Computed values

* Na4LiAu3O4 [#31]: r2SCANh volume 16 Å³ per atom
* Tl5S2Br [#156]: r2SCAN+rVV10 volume 31 Å³ per atom
* Ca3Co2O6 [Cc]: r2SCAN+U volume 13 Å³ per atom
* NaLa3ZnO6 [R-3c]: r2SCANh volume 14 Å³ per atom
* Nb9Se [#12]: r2SCAN+rVV10 volume 18 Å³ per atom
* CrTiO4 [Pmn21]: r2SCAN+U volume 10 Å³ per atom
* KLu2SbTe2 [P-3m1]: DFT (r2SCAN) volume 32 Å³ per atom
* hafnium ditelluride [#186]: r2SCAN+rVV10 volume 31 Å³ per atom
* MgNi2B2 [Cmmm]: DFT (r2SCAN) volume 10 Å³ per atom
* vanadium(II) chloride [#59]: r2SCAN+U volume 23 Å³ per atom
* TiOBr [Pmmn]: DFT (PBE) volume 21 Å³ per atom [observed: volume 18.77 Å³/atom (diffraction)]
* K2Si4S9 [P1]: DFT (r2SCAN) volume 24 Å³ per atom
* arsenic trioxide [#62]: r2SCAN+D4 volume 14 Å³ per atom [observed: As2O3 (P21/c): volume 15.41 Å³/atom (diffraction)]
* bismuth tellurobromide [#186]: r2SCAN+D4 volume 36 Å³ per atom
* Ti2ZnN MAX phase: DFT (PBE) volume 13 Å³ per atom
* Ni6Be3C [Cmmm]: DFT (r2SCAN) volume 9 Å³ per atom